With PBEsol, we obtain for FeAs2 [Pnnm] a volume of 15 Å³/atom. Experiment gives FeAs2 (Pnnm) a volume of 15.23 Å³/atom (diffraction).
With PBE, we obtain for delafossite silver indium oxide (biaxial ε∥ = +0.5%, (0001) plane) a volume of 15 Å³/atom. Experimentally, unstrained AgInO2 (R-3m) has a volume of 14.63 Å³/atom (diffraction).